Experiment gives WO2 (P21/c) a = 5.557, b = 4.899 Å (single crystal, 104 K, synchrotron single-crystal X-ray diffraction, on the paper's own axes). Within vdW-DF3-opt2, monoclinic WO₂ is found to have a cell length a of 5.582 Å, a b of 4.917 Å, a lattice constant c of 5.679 Å and a β of 120.65 degrees.
When HoRh2 (Fd-3m) is measured, a = 7.425 Å (diffraction). cubic HoRh₂ (space group Fd-3m, no. 227) was studied in OFR2, where its cell length a equals 7.426 Å.
Measurements on Cs2ZnGe3Te8 (P212121) find a = 8.134, b = 13.114, c = 18.826 Å (293 K, diffraction, on the paper's own axes). Within optB86b-vdW, orthorhombic Cs₂ZnGe₃Te₈ (space group P2₁2₁2₁, no. 19) is found to have a cell length a of 8.167 Å, a b of 13.029 Å and a lattice constant c of 18.829 Å.
Within HSE06+D3, monoclinic KSi₂P₃ (space group C2/c, no. 15) is found to have a cell length a of 10.020 Å, a b of 10.019 Å, a lattice constant c of 20.697 Å and a β of 96.94 degrees.
Experimentally, Al (Fm-3m) has a = 4.049 Å (fcc). fcc Al was studied in LDA, where its cell length a equals 3.982 Å.
Experimentally, PbMoO4 (I41/a) has a = 5.436, c = 12.111 Å (powder, X-ray diffraction). Within r²SCANh, wulfenite (PbMoO4) (space group I41/a) is found to have a cell length a of 5.447 Å and a lattice constant c of 12.047 Å.
When CeAl2 (Fd-3m) is measured, a = 8.06 Å (C15 (Cu2Mg type), diffraction). cubic Laves phase CeAl₂ was studied in revPBE+D3, where its cell length a equals 7.805 Å.
Measurements on FeSe2 (Pnnm) find a = 4.804, b = 5.784, c = 3.586 Å (diffraction, on the paper's own axes). marcasite-type FeSe2 (space group Pnnm) was studied in AM05, where its cell length a equals 4.716 Å, its b equals 5.682 Å and its lattice constant c equals 3.542 Å.